Simulation summary

[LAK] Ti2WMoAl12 [I4/mmm], at 9 GPa: electronic DOS in a window of about ±0.4 eV centered on the Fermi energy = 0.211 states/eV per atom
[PET-OMat-S (machine-learned potential)] orthorhombic tridymite (SiO2) [#20], (100) in-plane biaxial strain of -1.6%: strain energy = 2.436 meV atom⁻¹, mean in-plane stress σ_∥ (positive = tensile) = -1.567 GPa
[RPBE] β-ZnPd [#123]: formation energy from the elements = -0.55 eV atom⁻¹
[PET-OMat-S (machine-learned potential)] FeAsO4 [#63]: minimum optical phonon frequency ω_min at the Γ point (imaginary modes negative) = 127.3 cm^-1
[PBE] Ba2ZrTiO6 [P4/mmm], started as Pmm2: formation energy from the elements = -3.16 eV atom⁻¹
[GFN1-xTB (tight binding)] In2PAs [#31]: atomic volume = 27.2 A^3/atom
[PBEsol] CsCNS [#62], (001) in-plane biaxial strain of -0.5%: longest Cs bond length in the first coordination shell = 3.338 angstrom, strain perpendicular to the (001) plane = 0.384 %
[LDA] Ga2PAs [#115], under +2.25% shear between [110] and [001]: strain energy = 2.063 meV atom⁻¹, shearing stress (τ) = 1.388 GPa
[PBE+D3(BJ)] MgSiN2 [#156]: atomic volume = 10.8 A^3/atom
[MACE-MPA-0+D3(BJ) (machine-learned potential)] ZnCl2 [R-3m]: atomic volume = 21.3 A^3/atom; vs experimental value: ZnCl2 (P21/c): volume 25.10 Å³/atom (diffraction)
[SevenNet-0 (machine-learned potential)] La2AlLuO6 [P3m1]: atomic volume = 14.1 A^3/atom
[PET-OMat-S (machine-learned potential)] alpha-cristobalite-like CO2 [P41212], -2.4% biaxial strain in the (001) plane: atomic volume = 7.6 A^3/atom; vs experimental value: unstrained CO2 (Pa-3): volume 14.82 Å³/atom (150 K, diffraction)